DFT results

ZrPtSi [P4222, no. 93], +1% uniaxial strain along [100] | DFT (PBEsol) | V/N: 19.0 Å³/atom [observed: unstrained ZrPtSi (Pnma): volume = 16.17 Å³/atom (295 K, diffraction)]
TiO [Pm-3m] | AM05 | calculated band gap: 0.00 eV